* cubic LaCoO3 [Pm-3m], at 7.5 GPa: MACE-MPA-0 (machine-learned potential) cell volume per atom 11.2 Å³ per atom; vs measured: LaCoO3 (Pm-3m) at ambient pressure: volume = 11.15 Å³/atom (diffraction)
* hafnium vanadium niobium nitride HfVNb2N4 [P2/m]: DFT (LDA) cell volume per atom 10.1 Å³ per atom
* InGaN2 [P3m1], +1% biaxial strain in the (10-10) plane: PET-OMat-S (machine-learned potential) cell volume per atom 14.1 Å³ per atom
* S3Se2Zn5 [Cm]: PET-OMat-S (machine-learned potential) cell volume per atom 21.5 Å³ per atom